Computed values

crystal  symmetry  system  functional  result  lab value
BaTe2  I4/mcm, no. 140  -  DFT-r2SCAN  lowest zone-center optical phonon frequency (negative if imaginary) 15.91 cm⁻¹  -
YSc3In2N6  Pmm2, no. 25  -  PET-MAD-S 1.6+D3(BJ) (machine-learned potential)  lowest zone-center optical phonon frequency (negative if imaginary) 93.32 cm⁻¹  -
HfPtS4  P2/m, no. 10  -  PBE+D3(BJ)  lowest zone-center optical phonon frequency (negative if imaginary) -83.30 cm⁻¹  -
Al4AsP3  P-43m  -  MACE-MPA-0 (machine-learned potential)  lowest zone-center optical phonon frequency (negative if imaginary) 125.7 cm⁻¹  -
cubic Laves phase LuAl2  Fd-3m, no. 227  -  DFT-PBE  lowest zone-center optical phonon frequency (negative if imaginary) 109.4 cm⁻¹  -
Al4Te2SeS  P3m1  -  SevenNet-0+D3(BJ) (machine-learned potential)  lowest zone-center optical phonon frequency (negative if imaginary) 23.23 cm⁻¹  -
AlSb  Pmmn, no. 59  under biaxial strain of +1.6% in the (100) plane, other dimensions fixed  DFT-PBEsol  lowest zone-center optical phonon frequency (negative if imaginary) 23.59 cm⁻¹  -
hexagonal LiIO3  -  ε_biax = -1% in the (0001) plane  DFT-PBE  lowest zone-center optical phonon frequency (negative if imaginary) 89.77 cm⁻¹; mean electronic dielectric constant ε∞ 3.723; long-wavelength index of refraction (isotropic average) 1.929; refractive index difference ne − no -0.135  unstrained LiIO3 (P63): electronic permittivity = 3.61 (in the basal plane, measured optical dielectric tensor); unstrained LiIO3 (hexagonal, P63): refractive index = 1.883 (at 633 nm); unstrained LiIO3 (α, P63): size of the birefringence = 0.15 (single crystal, approximate, no - ne)
HfSc3N4  Pm-3m, no. 221  [001] axis strained by +3%, remaining dimensions unchanged  DFT-PBE  lowest zone-center optical phonon frequency (negative if imaginary) 165.0 cm⁻¹  -
LiBGeO4  I-4  -2.4% biaxial strain in the (001) plane  DFT-PBEsol  lowest zone-center optical phonon frequency (negative if imaginary) 230.8 cm⁻¹  -
orthorhombic perovskite BaZrS3  -  -  DFT-r2SCAN  lowest zone-center optical phonon frequency (negative if imaginary) 50.37 cm⁻¹  -
hcp In  -  -  DFT-PBEsol  lowest zone-center optical phonon frequency (negative if imaginary) 34.57 cm⁻¹  -